DFT results

Sn4TeS7 (P3m1), sheet, 1 layer / GW (G0W0@r2SCAN) / theoretical lowest direct band-gap energy E_dir: 2.457 eV
RbKBi2O4(1 0 0) surface (C2), 16.3 Å film / DFT (LDA) / theoretical lowest direct band-gap energy E_dir: 1.843 eV
VN(1 1 0) surface (I41md), 4.7 Å film / HISS / theoretical lowest direct band-gap energy E_dir: 1.417 eV
In2AlAs2Sb(1 0 0) surface (I-4m2), 4.3 Å film / DFT-HSE06 / theoretical lowest direct band-gap energy E_dir: 1.663 eV
Li2PtF6(1 0 0) surface (P42/mnm), 4.6 Å film / HISS / theoretical lowest direct band-gap energy E_dir: 3.197 eV
Pb3CdSeTe3 (Amm2), (010) surface, 8.8 Å film / DFT-HSE06 / theoretical lowest direct band-gap energy E_dir: 1.631 eV
LiCl (P42/mnm) / DFT (LDA) / theoretical lowest direct band-gap energy E_dir: 5.545 eV; vs measured: LiCl (rock salt, Fm-3m): band gap 9.4 eV (mostly low-temperature values)
K2Po (Fm-3m), (111) surface, 14.3 Å film / DFT-HSE06 / theoretical lowest direct band-gap energy E_dir: 2.358 eV
ZnGaNO(0 1 0) surface (Pmc21), 5.6 Å film / HSE12s / theoretical lowest direct band-gap energy E_dir: 3.372 eV
beta-RbSiH3 / DFT-HSE06 / theoretical lowest direct band-gap energy E_dir: 3.085 eV
K2CaBr4(1 0 0) surface (C2/m), 12.2 Å film / DFT-HSE06 / theoretical lowest direct band-gap energy E_dir: 5.391 eV
Fr2NbSeBr5 (I4mm), (100) surface, 3.8 Å film / HSE12 / theoretical lowest direct band-gap energy E_dir: 2.999 eV
RaMg2S3(0 1 0) surface (Immm), 13.0 Å film / HISS / theoretical lowest direct band-gap energy E_dir: 3.467 eV
Ag2SnSTe2 (Cmc21) / DFT-HSE06 / theoretical lowest direct band-gap energy E_dir: 0.733 eV
Cs3H2F(1 0 0) surface (I4/mmm), 6.5 Å film / DFT-r2SCAN / theoretical lowest direct band-gap energy E_dir: 2.404 eV
Si3Ge2Sn (Cm) / BLYP / theoretical lowest direct band-gap energy E_dir: 0.662 eV
Cd2HgTe3 (Cc) / r2SCAN+D3(BJ) / theoretical lowest direct band-gap energy E_dir: 0.636 eV
Ga2BN3(1 0 0) surface (Imm2), 8.8 Å film / HSE12s / theoretical lowest direct band-gap energy E_dir: 3.527 eV
Cu2HgSiS3Se(0 1 0) surface (Cm), 7.8 Å film / DFT-HSE06 / theoretical lowest direct band-gap energy E_dir: 2.203 eV
RbCaCl3(1 0 0) surface (P4/mbm), 7.4 Å film / HSE12 / theoretical lowest direct band-gap energy E_dir: 6.765 eV
BiSBr (P21/m), sheet, 2 layers / rVV10 / theoretical lowest direct band-gap energy E_dir: 1.679 eV; vs measured: BiSBr (Pnma): smallest direct gap 2.03 eV (film, photothermal deflection spectroscopy)
Bi2Sb3GaTe9 (Cm), 2D form, 1 layer / HSE06+D3(BJ) / theoretical lowest direct band-gap energy E_dir: 0.895 eV
YHBrI (P63mc), 2D form, 1 layer / HSE06+D3 / theoretical lowest direct band-gap energy E_dir: 4.469 eV
K2TlBr3 (Immm), (001) surface, 7.0 Å film / DFT-PBEsol / theoretical lowest direct band-gap energy E_dir: 3.319 eV